Simulation summary

Pd2CuSn4 [C2/m] by PBEsol → cell parameter a 7.423 angstrom, lattice constant b 4.284 angstrom, unit cell dimension c 9.339 angstrom, volumetric mass density 8.713 g/cm3, mean nearest-neighbour (NN) spacing 2.656 angstrom, mean Cu–neighbor distance (8 nearest neighbors) 2.716 angstrom
CaMoO4 [C2/m] by r2SCAN → calculated width of the largest electronic gap close to E_F 4.418 eV, calculated energy separation between the highest filled and lowest empty states 4.418 eV; vs expt.: CaMoO4 (tetragonal scheelite, I41/a): band gap = 4.5 eV (single crystal, optical absorption)